Simulation summary

Task: estimate the BEEF-vdW result for Ti2SiAsTe2 (P-4m2).
Answer: bulk modulus 41 GPa

Q: What does DFT-LDA give for aluminum phosphate (AlPO4) (P21)?
A: The formation energy from the elements is -2.85 eV/atom.
When AlPO4 (phase not stated) is measured, the formation enthalpy is -1733.8 kJ/mol (single crystal, 298 K).

Q: What does HSE06 hybrid DFT give for K2Ag2TiSe4 (C222)?
A: The computed lowest direct bandgap is 2.476 eV and the median energy of optical transitions is 5.872 eV.

Task: estimate the BLYP result for PdPtNi6 (P-6m2) (spins ferromagnetic).
Answer: total magnetic moment per atom 0.58 μ_B/atom

Task: estimate the SOGGA result for ordered PbHgS0.5Te1.5 (C2/m).
Answer: computed electronic band gap 0.00 eV

Task: estimate the WC result for Mg2Pd5Ag3Au2 (Cm).
Answer: D(E) averaged from about 0.4 eV below to about 0.4 eV above EF 0.361 states/eV per atom

Task: estimate the DFT (PBEsol) result for CsK2MnO4 (I-42m).
Answer: total magnetic moment per atom 0.25 μ_B/atom

Task: estimate the SevenNet-0+D3(BJ) (machine-learned potential) result for HfZrN2O (I4mm).
Answer: arithmetic mean of the Voigt and Reuss shear moduli 24.56 GPa, Young's modulus E in the Hill approximation 69.41 GPa, C11 142.2 GPa, C12 112.1 GPa, C13 123.4 GPa and C33 246.8 GPa

Q: What does r2SCAN meta-GGA give for Hf6Sn2As (P-62m)?
A: The bulk modulus is 132 GPa.

Q: What does SevenNet-l3i5+D3(BJ) (machine-learned potential) give for β-indium monoselenide (P63/mmc) (under biaxial strain of -1% in the (0001) plane) (remark: without LO-TO splitting)?
A: The highest-frequency Γ mode without LO–TO splitting is 216 cm-1.
Measurements on unstrained InSe (P63/mmc) find a highest zone-centre phonon of 226.7 cm⁻¹ (single crystal, Raman).

Q: What does r2SCAN meta-GGA give for Hf3O5 (C2/c)?
A: The mean distance d_avg of the 6 nearest atoms from the Hf site is 2.144 Å.

Task: estimate the r2SCAN meta-GGA result for Ta2SnSe4 (Imm2) (under biaxial strain of +1.2% in the (100) plane).
Answer: V/N 24.5 Å^3/atom

Task: estimate the MN12-L result for bismuth oxide (Bi2O3) (P-421c).
Answer: effective mass of electrons 0.35 mₑ

Q: What does vdW-DF3-opt2 give for TiV2W (Immm)?
A: The D(E) averaged from about 0.2 eV below to about 0.2 eV above EF is 1.378 states/eV per atom and the average Fermi velocity is 3.091 10⁵ m/s.

Q: What does HSE06 hybrid DFT give for Sn4GaS8 (F-43m)?
A: The V/N is 23.6 Å^3/atom.

Q: What does DFT-LDA give for SnReTe4 (C2/m)?
A: The total magnetic moment per atom is 0.08 μ_B/atom.

Task: estimate the DFT (PBEsol) result for Co2PtPd (P4/nmm) (remark: doubtful).
Answer: MAE per atom (> 0 for easy axis) -0.177 meV atom⁻¹ and volumetric magnetocrystalline anisotropy Kmc (positive for easy axis, negative for easy plane) -2.228 MJ/m³

Task: estimate the r2SCAN meta-GGA result for TaNbC2 (Cm) (on the lattice of TaNbN2).
Answer: D(E) averaged from about 0.2 eV below to about 0.2 eV above EF 0.593 states/eV per atom

Q: What does DFT (PBEsol) give for Hf8Cr (I4/mmm)?
A: The formation energy from the elements is 0.17 eV/atom.

Q: What does PET-OMat-S (machine-learned potential) give for NaInMoF6 (P312) (on the lattice of NaInTiF6)?
A: The C44 is 10.97 GPa, the ν (Hill average) is 0.340, the longitudinal sound velocity vl (polycrystalline) is 3.308 km s⁻¹, the shear sound speed (polycrystalline) is 1.630 km s⁻¹ and the θD from the mean sound velocity is 207.6 K.

Task: estimate the MACE-MPA-0 (machine-learned potential) result for PuCo2Si2 (Fmmm) (+0.75% axial strain in the [100] direction).
Answer: energy relative to the unstrained structure 0.412 meV atom⁻¹ and uniaxial stress (tension positive) 1.163 GPa

Task: estimate the r2SCAN meta-GGA result for Pt4NiAg (P4/mmm) (antiferromagnetic order between adjacent (001) planes).
Answer: D(E) averaged from about 0.4 eV below to about 0.4 eV above EF 0.891 states/eV per atom, largest atomic spin magnetic moment 1.040 Bohr magnetons and total energy relative to the FM-initialised calculation -4.95 meV per Ni atom

Task: estimate the PET-OMat-S (machine-learned potential) result for Fe2Co3Pt2Ni (Amm2).
Answer: V/N 12.4 Å^3/atom

Q: What does r2SCAN meta-GGA give for ZrTaNb6 (Amm2) (sheared by +2.4% between the [001] and [010] axes)?
A: The D(E) averaged from about 0.2 eV below to about 0.2 eV above EF is 1.429 states/eV per atom, the energy relative to the unstrained structure is 0.735 meV atom⁻¹ and the shearing stress is 0.527 GPa.

Q: What does r2SCAN meta-GGA give for Ta8Mg (I4/mmm)?
A: The calculated density is 14.86 g/cc, the average nearest-neighbour interatomic distance is 2.843 Å, the a is 9.813 Å, the unit-cell parameter c is 3.416 Å and the mean distance d_avg of the 14 nearest atoms from the Mg site is 3.089 Å.

Task: estimate the DFT (PBEsol) result for ordered Rb1.5K0.5HgPb (Pm).
Answer: calculated density 5.691 g/cc, average nearest-neighbour interatomic distance 3.325 Å, a 6.956 Å, b 6.834 Å, unit-cell parameter c 7.109 Å and β angle of the conventional unit cell 106.4 deg

Task: estimate the r2SCAN meta-GGA result for ordered Sn0.5Si3.5Ge3C (R3m) ((0001) biaxial strain, ε∥ = +1.6%, ε⊥ = 0).
Answer: computed electronic band gap 0.00 eV

Task: estimate the r2SCAN meta-GGA result for LiCr2IO6 (R3).
Answer: largest atomic spin magnetic moment 2.767 Bohr magnetons

Task: estimate the HSE12 result for Ti4CoAg3 (P4/mmm).
Answer: D(E) averaged from about 0.2 eV below to about 0.2 eV above EF 0.339 states/eV per atom, DOS spin polarization near EF 9.99 % and largest atomic spin magnetic moment 1.803 Bohr magnetons

Task: estimate the DFT-LDA result for Sr3GeO (Pnma) (at 2 GPa).
Answer: V/N 23.5 Å^3/atom
In experiments on Sr3GeO (Pnma) at ambient pressure, the volume is 25.73 Å³/atom (diffraction).

Q: What does DFT (PBEsol) give for Pt5NiSb (P4/mmm)?
A: The D(E) averaged from about 0.4 eV below to about 0.4 eV above EF is 1.065 states/eV per atom, the largest atomic spin magnetic moment is 0.625 Bohr magnetons and the orbital moment m_orb of the most strongly magnetic element is -0.013 Bohr magnetons.

Task: estimate the r2SCAN+rVV10 result for Hf3Pt5 (Pbam) (remark: doubtful: the average over energy may be far from the value at the Fermi level itself, and can even change the other way).
Answer: D(E) averaged from about 0.4 eV below to about 0.4 eV above EF 0.444 states/eV per atom